Simulation summary

Calculations on ScGaO3 [#8] (-2.4% biaxial strain in the (010) plane) with DFT-HSE06 yield a computed direct band gap of 4.856 eV.
As measured, BN (hexagonal (hBN), P63/mmc) has an optical gap of 5.9 eV (electron energy loss spectroscopy). With DFT-r2SCAN, we obtain for boron nitride [#42] a computed energy band gap of 3.95 eV.
Calculations on Bi2FeGaO6 [#146] with MACE-MPA-0 (machine-learned potential) yield an incompressibility of 97 GPa.
Calculations on TlInClBr [#99] (+1% uniaxial strain along [001]) with DFT (LDA) yield a CBM effective mass of 0.15 m_0.
Calculations on SiH [#164] (-2% biaxial strain in the (0001) plane) with PET-MAD-S 1.6+D3(BJ) (machine-learned potential) yield a lowest optical-branch frequency at the BZ center (negative for an imaginary mode) of 408.7 1/cm.
With SCAN, we obtain for YAgSTe [Pmm2] a ΔHf of -1.23 eV/atom.
When unstrained BaTiO3 (P4mm) is measured, the density is 5.9 g/cm³ (single crystal, given as specific gravity). When unstrained BaTiO3 (tetragonal perovskite, P4mm) is measured, a = 3.994, c = 4.033 Å (XRD). Calculations on tetragonal BaTiO3 [P4mm] (-3% uniaxial strain along [001]) with DFT-PBE yield a lattice constant a of 4.023 angstrom, a lattice parameter c of 4.101 angstrom, a ρ_calc of 5.835 g/cm³, a mean nearest-neighbour distance of 2.103 angstrom, a min. O–1NN distance of 1.834 angstrom and a largest O–ligand distance in the first coordination shell of 2.017 angstrom.
Calculations on a two-dimensional structure of gallium telluride with HSE06@PBE yield a computed energy band gap of 2.20 eV.
Calculations on LiBiHf2O6 [#121] (at 4 GPa) with DFT-PBE (remark: doubtful) yield a harmonic average of the effective mass of holes over crystal directions of 1.489 m_0.
With PET-OMAD-S (machine-learned potential), we obtain for Au3In2Sb [#12] a ΔHf of -0.03 eV/atom.
With DFT-PBE, we obtain for Cd2SSe [P-4m2] (+3% biaxial strain in the (110) plane) a strain perpendicular to the (110) plane of -4.312 %.
With PET-OMat-S (machine-learned potential), we obtain for Ag4CuAl5 [#187] a V/N of 16.2 A^3/atom.
With DFT-PBEsol, we obtain for ordered Ga0.2Al0.8As0.6Sb0.4 [#160] a lattice constant a of 4.154 angstrom, a lattice parameter c of 50.97 angstrom, a ρ_calc of 4.225 g/cm³ and a mean nearest-neighbour distance of 2.510 angstrom.
With PBE+D3(BJ), we obtain for TaTi3S8 [#164] (on the lattice of TaTi3Se8) a computed energy band gap of 0.00 eV.
Calculations on Ba2Zn3As2O2 [#139] (on the lattice of Sr2Zn3As2O2) with SevenNet-0 (machine-learned potential) (remark: without LO-TO splitting) yield a top zone-centre optical mode of 410 1/cm.
With PET-MAD-S 1.6+D3(BJ) (machine-learned potential), we obtain for CuGaSTe [#160] a ΔHf of -0.47 eV/atom.